Ge2Sn2TeSSe2 (Cm)
functional: vdW-DF-cx
volume: 25.4 Å³ per atom

W3VSi2C6 (P3m1), at 2.5 GPa
functional: HSE06
volume: 11.5 Å³ per atom

intermetallic TaPd5 (Cmmm)
functional: GGA-PBEsol
volume: 14.9 Å³ per atom

intermetallic VRu2Zn (Fm-3m), under 10 GPa
functional: GGA-PBEsol
volume: 12.6 Å³ per atom

Sc2InYN4 (P4mm)
functional: BEEF-vdW
volume: 12.9 Å³ per atom

rubidium azide (RbN3) (P4/mmm)
functional: HSE06
volume: 20.2 Å³ per atom

CuAl6Si2 (copper aluminum silicide) (P-62m)
functional: r²SCAN
volume: 15.5 Å³ per atom

LiAgZn2 (Fm-3m)
functional: AM05
volume: 14.2 Å³ per atom

TiGaN2 (titanium gallium nitride) (P4/mmm)
functional: PET-OMAD-S (machine-learned potential)
volume: 9.5 Å³ per atom

intermetallic WCu5 (Cmmm)
functional: r²SCAN
volume: 12.3 Å³ per atom

MgCd7Te8 (P3m1)
functional: GGA-PBEsol
volume: 34.1 Å³ per atom

ordered NbAs0.25P0.75 (C2)
functional: r²SCAN
volume: 16.4 Å³ per atom

AgAlCOCl4 (P-1)
functional: MACE-MPA-0+D3(BJ) (machine-learned potential)
volume: 25.3 Å³ per atom

intermetallic MnGa4 (Pnnm)
functional: GGA-PBEsol
remark: not the ground state
volume: 17.1 Å³ per atom

TiAuZnGa (Pmmm)
functional: r²SCAN
volume: 15.6 Å³ per atom

open-framework elemental silicon (Si24) (Cmcm)
functional: PET-OMAD-S (machine-learned potential)
volume: 21.6 Å³ per atom
experiment: Si (Fd-3m): volume 20.02 Å³/atom (diffraction)